Simulation summary

Rh3Mn2Mg (P4/mmm, #123), neutral antisite rhodium on the manganese sublattice (Rh_Mn), 24-atom supercell | DFT (r2SCAN) | mean density of states in a window of roughly ±0.4 eV centred on EF 0.844 states/eV per atom | DOS spin polarization near EF 43.14 % | maximum local spin moment 3.860 μB
Zr3HfSe12 (Cm, #8) | rev-vdW-DF2 (remark: doubtful: it includes the strain energy of another functional's geometry) | formation energy per atom -1.1 eV atom⁻¹
PbSnLi4S4Se2 (Cm, #8) | LAK | harmonic mean of the directional hole effective masses 0.841 mₑ | ΔH_mix relative to Li2SnS2Se (Cmc21) and Li2PbS2Se (Cmc21) -0.194 meV per atom
Ba4GeBr4 (C2/m), (110) surface, 13.5 Å film | DFT (PBEsol) | IP 2.9 eV
Be2GeSiAs2P2 (P1, #1) | DFT (r2SCAN) | volume per atom 18 A^3/atom
Ru3Sc3Ge2Si (P-62m, #189), neutral hydrogen at an interstitial site (H_i), 27 atoms per supercell, pure elements as reference | DFT-LDA (remark: doubtful: it includes the strain energy of another functional's geometry) | defect formation enthalpy ΔHf -0.4 eV
Ni4SrO8 (R-3m, #166), beryllium at the oxygen position (Be_O) (site 1 of 2), on 1 of 16 sublattice sites | DFT (r2SCAN) | mean density of states in a window of roughly ±0.4 eV centred on EF 0.191 states/eV per atom | DOS spin polarization near EF 33.30 % | total magnetic moment per cell 6.459 μB | maximum local spin moment 1.658 μB
Ru3VSi2 (P4/mmm, #123) | DFT (PBEsol) | lowest zone-centre optic mode frequency (negative when imaginary) 102.4 cm^-1
CaYO4 (Cm), (010) surface, 5.6 Å film | DFT (PBEsol) | surface formation energy 1.0 J/m²
AlGa2Ni2 (P-3m1, #164), (11-20) facet, film 6.0 angstroms in thickness | DFT (r2SCAN) | calculated band gap 0.0 eV
thortveitite-type In2Ge2O7 (C2/m) | DFT (r2SCAN) | cell length a 6.700 Å | b-axis length 8.825 Å | lattice parameter c 4.944 Å; vs experimental value: a = 6.647, b = 8.773, c = 4.918 Å (300 K, X-ray diffraction, on the paper's own axes)
BiTeCl (P63mc, #186) | DFT (PBEsol) | calculated band gap 1.1 eV; vs experimental value: band gap 0.77 eV (an absorption edge that doping may raise slightly, at 5 K, by infrared transmission, on thin flakes)